DFT results

InScNP (P3m1), +0.75% biaxial strain in the (0001) plane | HSE06 hybrid DFT | calculated smallest direct gap 1.764 eV
Li2O (Fm-3m), +1.2% biaxial strain in the (110) plane | r2SCAN meta-GGA | calculated smallest direct gap 6.230 eV
CdY2O4 (I4/mmm, tetragonal), 4 GPa | LAK | calculated smallest direct gap 0.881 eV
AsF5 (I4/m, tetragonal), ε_biax = +1% in the (001) plane, all other strains zero | HSE06@PBE | calculated smallest direct gap 5.888 eV
ordered Bi2Te1.5Se1.5, 2D slab, biaxial strain ε∥ = +1.5% | DFT (PBE) | calculated smallest direct gap 1.166 eV
AlY2InN4 (P-4m2, tetragonal) | HSE06@PBE | calculated smallest direct gap 1.817 eV
1T-HfSe2, shear strain of +1.5% between the [11-20] and [0001] directions | B3PW91 | calculated smallest direct gap 2.559 eV; vs measured: unstrained HfSe2 (1T, P-3m1): smallest direct gap = 2.02 eV (reflectivity)
Ge2OF2 (C2/m), -1.5% biaxial strain in the (001) plane | GW (G0W0 from PBEsol) | calculated smallest direct gap 4.776 eV
TaSbO5 (Pm, monoclinic), +1.6% (100) biaxial strain | GW (G0W0 from PBE) | calculated smallest direct gap 3.584 eV
ordered Si0.5Ge0.5 (R3m, rhombohedral), +1% (0001) biaxial strain | PBE0 | calculated smallest direct gap 1.631 eV
AuLaO2 (R-3m, rhombohedral), 10 GPa | PBE0 | calculated smallest direct gap 4.351 eV
AlBiSb2Te6 (R3m, rhombohedral), +1.6% (0001) biaxial strain | r2SCAN+D4 (remark: doubtful: the gap is so narrow that the bands may be crossed or inverted) | calculated smallest direct gap 0.568 eV
TiSi3C4 (P3m1, trigonal), -4.5% uniaxial strain parallel to [11-20] | revPBE | calculated smallest direct gap 1.017 eV
MoCl3, 2D slab, biaxial strain ε∥ = +2.4% | HSE06@PBE | calculated smallest direct gap 0.639 eV | highest spin magnetic moment among all atomic sites 0.001 μB
ordered MoSe1.25Te0.75 (P3m1, trigonal) | HSE06@PBE | calculated smallest direct gap 1.476 eV
NbLiF6 (R-3, rhombohedral) | GW (G0W0 from PBE) | calculated smallest direct gap 9.606 eV